Calculations on orthorhombic Ru₂Nb (Immm) with PET-OMat-S (machine-learned potential) yield a lowest zone-center optical phonon frequency (negative if imaginary) of 107.2 1/cm.
Calculations on rhombohedral LaH₂Br (R3̄m) (under 1.5 GPa) with DFT (LDA) yield an atomic volume of 16.8 Å3/atom.
Calculations on hexagonal SrNaAt₃ (P6₃/mmc) (under 3 GPa) with DFT-r2SCAN yield a lowest zone-center optical phonon frequency (negative if imaginary) of -72.61 1/cm, an ε∞ (isotropic average) of 3.979, a directionally averaged long-wavelength refractive index of 1.995 and a birefringence Δn (ne − no) of -0.082.
Calculations on trigonal AgCu₂Ru (P3m1) with DFT-PBEsol yield a bulk modulus of 185 GPa.
With DFT-HSE06, we obtain for Sc2AgGa (Fm-3m) a computed band-gap energy of 0.00 eV.
Calculations on tetragonal SnMg₃S₄ (P4/mmm) (under +1.8% shear between [100] and [001]) with DFT-PBEsol (remark: without LO-TO splitting) yield an ω_max(Γ) of 304 1/cm.
With DFT-r2SCAN, we obtain for cubic SnZn₄SiO₈ (F4̄3m) a density of 5.986 g/cm³, a mean distance to the closest neighbouring atom of 1.876 Å, a unit cell dimension a of 8.411 Å and an avg. NN distance at the Zn site (6 neighbors) of 2.112 Å.
Calculations on orthorhombic Al₃WTi₂ (Cmmm) with optB86b-vdW yield a formation energy of -0.29 eV/atom.
Calculations on tetragonal Mo₂V₅ (I4/mmm) with PET-OMAD-S (machine-learned potential) yield an atomic volume of 13.6 Å3/atom.
With DFT-PBEsol, we obtain for cubic GaInKNaF₆ (F4̄3m) an average electron effective mass of 0.70 m₀.
Calculations on orthorhombic ZnNiLa₂Si₂ (Pmm2) (constrained to the Y₂NiZnSi₂ lattice) with DFT-r2SCAN yield a mean distance to the closest neighbouring atom of 2.538 Å and an avg. NN distance at the La site (12 neighbors) of 3.086 Å.
With HSE06+D3(BJ), we obtain for monoclinic Si₂STe₃ (Cm) a computed minimum direct band gap of 1.344 eV and a mh* (harmonic average over directions) of 0.988 m₀.
Calculations on tetragonal ScRbO₂ (I4̄2d) (under 3 GPa) with DFT-PBEsol yield an atomic volume of 17.7 Å3/atom. Measurements on ScRbO2 (P63/mmc) at ambient pressure find a volume of 14.63 Å³/atom (diffraction).
With DFT-HSE06, we obtain for monoclinic PbCO₂Cl (C2/m) (-1% isotropic strain within the (010) plane) a computed minimum direct band gap of 4.344 eV.
Calculations on rhombohedral AlScN₂ (R3̄m) (under 8 GPa) with HSE06+BSE yield a refractive index at λ = 589 nm from the Bethe–Salpeter equation of 2.837.
Calculations on orthorhombic YHfB₄ (Pmmm) with DFT-r2SCAN yield an atomic volume of 11.0 Å3/atom.
With vdW-DF-cx, we obtain for RuPt3Ni2 (P3m1) a DOS within ~0.2 eV of EF of 1.738 states/eV per atom, a spin polarisation near the Fermi level of -41.70 % and a highest spin magnetic moment among all atomic sites of 0.770 μ_B.
With DFT-r2SCAN, we obtain for KGaGeSe4 (I-4) (remark: doubtful) an average electron effective mass of 0.41 m₀.
Calculations on tetragonal Sc₄La (I4/mmm) (-1.2% [001] uniaxial strain) with SevenNet-l3i5 (machine-learned potential) yield a lowest zone-center optical phonon frequency (negative if imaginary) of 63.03 1/cm.
Calculations on ZrTiSi2 (Pmc21) with DFT-r2SCAN yield an atomic volume of 16.3 Å3/atom.
Calculations on Ag (Fm-3m) (-1% uniaxial strain along [110]) with DFT-r2SCAN yield a λep of 0.140 and a conduction-electron mean free path at 300 K of 49.80 nm. Experiment gives unstrained Ag (Fm-3m) an electron–phonon coupling constant of 0.1 (empirical, from tunnelling, Tc and specific heat).
With DFT-PBEsol, we obtain for tetragonal ZnPt₂Cu (I4̄m2) a resistivity ρ at 300 K of 14.2 μΩ-cm.
With DFT-r2SCAN, we obtain for orthorhombic CdSrBaAs₂ (Cmc2₁) (constrained to the BaSrMgAs₂ lattice) a mean distance to the closest neighbouring atom of 2.928 Å and an avg. NN distance at the Cd site (4 neighbors) of 2.791 Å.
Calculations on triclinic In₂MgSe₂Te₂ (P1) with PET-OMat-S (machine-learned potential) yield an atomic volume of 33.4 Å3/atom.